RbK2SnBS5 [Cm] by r²SCAN+rVV10 -> atomic volume 28.9 Å3/atom
La3Y2Hf5N10 [R3m] by DFT (r2SCAN) -> atomic volume 13.8 Å3/atom
Hf7Pd8Sn4Sb4 [I-4m2] by r²SCAN+rVV10 -> atomic volume 21.6 Å3/atom
Sr2Bi [P4/nmm] by DFT (r2SCAN) -> atomic volume 39.2 Å3/atom [expt.: Sr2Bi (I4/mmm): volume = 36.98 Å³/atom (diffraction)]
CaTi2O4 [Cmcm] by r²SCAN+U -> atomic volume 11.1 Å3/atom [expt.: volume = 10.87 Å³/atom (diffraction)]
MoSn15Ge16Si31N [P1] by DFT (r2SCAN) -> atomic volume 23.6 Å3/atom
CsRbWMo2Tc3Sb3Se3 [P2_1/m] by HSEsol -> atomic volume 26.1 Å3/atom
V2OsB2 [Cmmm], no spin by DFT (r2SCAN) -> atomic volume 10.0 Å3/atom
LiBiO2(OH)2 [Pm] by r²SCAN+D4 -> atomic volume 10.4 Å3/atom
Li7AlNb2O10 [P-1] by DFT (r2SCAN) -> atomic volume 8.9 Å3/atom
Sc3Mo2Si3 [P6_3/mcm] by DFT (r2SCAN) -> atomic volume 16.8 Å3/atom
Mg4NiO5 [Ama2] by r²SCAN+U -> atomic volume 9.4 Å3/atom
Sr3Ni2GeSi3O15 [Cc] by DFT (r2SCAN) -> atomic volume 11.4 Å3/atom
Cs4RbBiNbO3 [Pnnm] by r²SCAN+rVV10 -> atomic volume 38.3 Å3/atom
Y2HfO4F2 [P-3m1] by r²SCAN+rVV10 -> atomic volume 12.2 Å3/atom
chalcopyrite CuBS2 by hybrid DFT (HSE06) -> atomic volume 14.2 Å3/atom
Nd2BI3Br6 [P6_3/mcm] by DFT (r2SCAN) -> atomic volume 41.8 Å3/atom
Rb2Sr2Ca5 [Cmcm] by r²SCAN+rVV10 -> atomic volume 56.5 Å3/atom
Cs3ICl2 [P4/mmm] by r²SCAN+rVV10 -> atomic volume 38.1 Å3/atom
PbCeTh2O8 [P4/mmm] by DFT (r2SCAN) -> atomic volume 14.0 Å3/atom
In2Se3 [C2] by r²SCAN+rVV10 -> atomic volume 26.0 Å3/atom [expt.: In2Se3 (R-3m): volume = 27.85 Å³/atom (diffraction)]
AlTaO4 [Pbcn] by hybrid DFT (HSE06) -> atomic volume 10.0 Å3/atom [expt.: volume = 10.06 Å³/atom (diffraction)]
In2Mo5O10 [C2/m] by DFT (r2SCAN) -> atomic volume 11.5 Å3/atom
Ni9Zn2Ga4Al3 [P31m] by DFT (r2SCAN) -> atomic volume 11.8 Å3/atom